Within PET-MAD-S 1.6 (machine-learned potential), NbSF2 (P4/mmm) is found to have a volume of 19.5 Å³/atom.
Within DFT (PBEsol), TiVCrN3 (P-3m1, #164) is found to have a volume of 8.8 Å³/atom.
wurtzite HgS was studied in DFT (PBEsol), where its volume equals 25.6 Å³/atom. As measured, HgS (F-43m) has a volume of 25.05 Å³/atom (diffraction).
PtPdTe2Se2 (Pm, #6) was studied in PBE+D3(BJ), where its volume equals 21.5 Å³/atom.
Bi2FeRuO6 (R3) (1 + 1 superlattice) was studied in SevenNet-0 (machine-learned potential), where its volume equals 13.2 Å³/atom.
AlInGa2Sb4 (P-4m2, #115) (SL with (m, n) = (1, 1)) was studied in DFT (PBE), where its volume equals 31.7 Å³/atom.
In2AlAs3 (P3m1, #156) was studied in DFT (PBEsol), where its volume equals 26.3 Å³/atom.
Within MACE-MPA-0 (machine-learned potential), InAlSbAs (P3m1) (3 + 3 superlattice) is found to have a volume of 29.5 Å³/atom.